First-principles data

With r2SCAN+rVV10, we obtain for Ag2Ga2TeSe3 (C2) a volume of 26 Å³ per atom. Calculations on stannite Ag2ZnSnTe4 with r2SCAN+rVV10 yield a volume of 32 Å³ per atom. Calculations on YZr2N3 (I4/mmm) with r2SCAN+rVV10 yield a volume of 13 Å³ per atom. Calculations on Mn3Pd7 (C2/m) with revTPSS yield a volume of 14 Å³ per atom. With r²SCAN, we obtain for Hf8Ti8Pd48O (P3m1) (nonmagnetic calculation) a volume of 15 Å³ per atom. With r²SCAN, we obtain for Y4NiGa3 (Pmm2) a volume of 23 Å³ per atom. Calculations on PtAu2 (I4/mmm) with r²SCAN yield a volume of 17 Å³ per atom. Calculations on Nb2PdTe6 (P-31m) with r2SCAN+rVV10 yield a volume of 28 Å³ per atom. Calculations on Pd5InSe2 (I4/mmm) with rev-vdW-DF2 yield a volume of 18 Å³ per atom. With r²SCAN, we obtain for Ca12HfTi11(BO3)24 (P-1) a volume of 10 Å³ per atom. Calculations on Tl5Pb (Cmmm) with r²SCAN yield a volume of 30 Å³ per atom. Calculations on B20 chromium monogermanide with GGA-PBEsol yield a volume of 13 Å³ per atom. Calculations on Ti7Ta8VC16 (P-1) with r²SCAN yield a volume of 11 Å³ per atom. With r²SCAN, we obtain for RuRh2 (I4/mmm) a volume of 14 Å³ per atom. Calculations on ZrSnO3 (Amm2) with r2SCAN+rVV10 yield a volume of 14 Å³ per atom. With r²SCAN, we obtain for Y2NiZn (P21/m) a volume of 22 Å³ per atom. With r²SCAN, we obtain for barium thorate (BaThO3) (Pnma) a volume of 18 Å³ per atom. In experiments on BaThO3 (Pm-3m), the volume is 17.98 Å³/atom (diffraction). Calculations on NiC8O2N6H12S2 (P2_1/c) with r2SCAN+rVV10 yield a volume of 11 Å³ per atom. Calculations on MgGeBr4 (R-3m) with r2SCAN+rVV10 yield a volume of 28 Å³ per atom. With r²SCAN, we obtain for RbSc2Cl6 (C2/m) a volume of 30 Å³ per atom. With GGA-PBEsol, we obtain for CuSn2As3 (Cc) a volume of 25 Å³ per atom. Calculations on SrYScTe4 (P2/m) with HSE yield a volume of 35 Å³ per atom. With r2SCAN+rVV10, we obtain for La3Te4 (I-43d) a volume of 32 Å³ per atom. Experiment gives it a volume of 31.79 Å³/atom (diffraction). Calculations on NdZnAsO (P4/nmm) with r²SCAN yield a volume of 18 Å³ per atom. With HSE, we obtain for MgTa2N4 (Cmcm) a volume of 11 Å³ per atom. With r²SCAN, we obtain for moganite-type aluminum phosphate a volume of 13 Å³ per atom. When it is measured, the volume is 12.82 Å³/atom (300 K, diffraction). With r²SCAN, we obtain for Pd15TcSe32 (P1) (nonmagnetic calculation) a volume of 21 Å³ per atom. With r2SCAN+rVV10, we obtain for cubic pyrochlore scandium pyrogermanate a volume of 10 Å³ per atom. With r²SCAN, we obtain for MgPd4Au (Cmmm) a volume of 15 Å³ per atom. Calculations on CdInAlTe4 (I-4) with r2SCAN+rVV10 yield a volume of 34 Å³ per atom. Calculations on Ba24CrZr5O36 (P-1) with r²SCAN yield a volume of 18 Å³ per atom. Calculations on TaTe2Cl6 (P-1) with r2SCAN+rVV10 yield a volume of 28 Å³ per atom. Experimentally, it has a volume of 28.74 Å³/atom (diffraction).